DFT results

According to r2SCAN, Cs₂SeCl₄Br₂ in I4/mmm (under biaxial strain of -3% in the (001) plane) has a lowest optical phonon at the zone centre (negative if imaginary) of 40.58 cm⁻¹, a mean electronic relative permittivity of 3.565, a long-wavelength refractive index (mean over directions) of 1.888 and a birefringence (extraordinary less ordinary index) of 0.108.
At the LDA level, HfPdNiCu in Pmmm shows a density of states within about 0.2 eV of the Fermi level of 0.720 states/eV per atom and a mean Fermi velocity of 3.131 10⁵ m/s.
At the HSE06 level, Mg₃Te₂S in Cc (at 1.5 GPa) shows a theoretical band gap of 3.31 eV.
At the rSCAN level, PtAuIn₂ in P3̄m1 shows a volume of 21.5 Å³/atom.
According to PET-OMAD-S (machine-learned potential), Li₂HgSnSSe₃ in Cm has a shear modulus (Hill average) of 12.65 GPa, a Young's modulus (Hill average) of 33.80 GPa, a Poisson's ratio (Hill average) of 0.336, a longitudinal speed of sound in a polycrystal of 3.187 km/s, a transverse speed of sound in a polycrystal of 1.583 km/s and an elastic Debye temperature of 181.4 K.
According to PBEsol+SOC, MnTl₁₂ in Im3̄ has a density of states within about 0.4 eV of the Fermi level of 0.541 states/eV per atom, a largest spin moment on one atom of 3.979 μB and a largest orbital moment on one atom, in size of 0.021 μB.
According to optB86b-vdW, NiV2O6 in C2/m (remark: doubtful: it includes the strain energy of another functional's geometry) has a formation energy of -2.11 eV/atom.
At the PET-OMAD-S+D3(BJ) (machine-learned potential) level, ScBiSe₃ in P2₁/m shows a bulk modulus of 44 GPa.
According to HSE06, Ba₃Hf₂PbO₉ in P3̄m1 has a theoretical band gap of 4.65 eV.
At the r2SCAN level, AlPbO₃ in P3̄1m (remark: without LO-TO splitting) shows a highest zone-center phonon of 687 cm-1.
According to HSEsol, D1a Ni₄W has a theoretical band gap of 0.00 eV.
At the r2SCAN level, PdRuF6 in R-3 (+1% biaxial strain in the (0001) plane) (remark: doubtful: two programs disagree under PBEsol) shows a density of states within about 0.2 eV of the Fermi level of 0.559 states/eV per atom.
At the BEEF-vdW level, D03 Fe₃Ge (ε_[111] = +1.2%, uniaxial) shows a volume of 12.0 Å³/atom. As measured, unstrained Fe3Ge (P63/mmc) has a volume of 12.21 Å³/atom (diffraction).
At the HSE06 level, WRuAl in P3₁12 shows a volume of 14.4 Å³/atom.
According to PBEsol, Ca₂GdO₃ in P3̄m1 (remark: not the ground state) has a lowest optical phonon at the zone centre (negative if imaginary) of 123.5 cm⁻¹.
At the Stillinger-Weber (force field) level, β-HgS in F-43m (+2% biaxial strain in the (001) plane) (remark: without LO-TO splitting) shows a highest zone-center phonon of 345 cm-1. Experiment gives HgS (F-43m) a highest zone-centre phonon of 177 cm⁻¹ (film, optical spectra).
At the r2SCAN level, CaZnGeH in P4/nmm shows a resistivity from phonons at 300 K (in the basal plane) of 17.61 μΩ cm, a resistivity from phonons at 300 K (along c) of 56.01 μΩ cm, an electron-phonon coupling constant λ of 0.488 and an electrons' mean free path at 300 K of 7.504 nm.
At the HSE06 level, ZnN₆ in C2 (ε_[100] = +1%, uniaxial) shows a theoretical band gap of 4.98 eV.
At the PET-MAD-S 1.6 (machine-learned potential) level, Al₄PAsSb₂ in R3m ([11̄00]–[112̄0] shear strain: +3.6%) shows a lowest optical phonon at the zone centre (negative if imaginary) of 45.63 cm⁻¹.
At the optB88-vdW level, InGaS₃ in P2₁/m shows a theoretical smallest direct gap of 1.711 eV. Experimentally, InGaS3 (P61) has a band gap of 2.73 eV (imaging spectroscopic ellipsometry).
At the PBEsol level, NbWMo₂ in P4/mmm shows a bulk modulus of 268 GPa.
At the MACE-MPA-0 (machine-learned potential) level, FeCoNi₄ in Pmm2 shows a volume of 11.1 Å³/atom.
At the PET-OMAD-S (machine-learned potential) level, Ga₃AlPAs₃ in R3m shows a formation energy of -0.36 eV/atom.
At the AM05+U level, Mg2Hg2ZnS5 in Cm shows an electron effective mass of 0.18 m_e.